First-principles data

| compound | symmetry | system | measured | method | volume per atom [Å³/atom] |
|---|---|---|---|---|---|
| trigonal MoSSe | P3̄m1 | - | - | DFT (LDA) | 18.5 |
| tetragonal Ge | P4₃2₁2 | ε_[110] = -1.2%, uniaxial | unstrained Ge (P43212): volume = 20.45 Å³/atom (diffraction) | Tersoff (force field) | 21.7 |
| cubic lead germanide PbGe | F4̄3m | ε_[111] = -0.8%, uniaxial | - | PET-OMAD-S (machine-learned potential) | 31.5 |
| orthorhombic lithium copper gallium sulfide LiCuGa₂S₄ | Fmm2 | - | - | PET-OMat-S (machine-learned potential) | 19.5 |
| GaAl3S4 | I-42m | at 2.5 GPa | - | DFT-PBEsol | 18.4 |
| zinc-blende CuCl | F-43m | - | volume = 19.90 Å³/atom (diffraction) | MACE-MPA-0 (machine-learned potential) | 20.0 |
| trigonal ordered In₀.₅Al₀.₅Sb | P3m1 | ε_[112̄0] = -0.75%, uniaxial | - | DFT-r2SCAN | 32.1 |
| rhombohedral ordered Mg₀.₅Zn₀.₅O | R3̄m | - | - | DFT-PBEsol | 9.5 |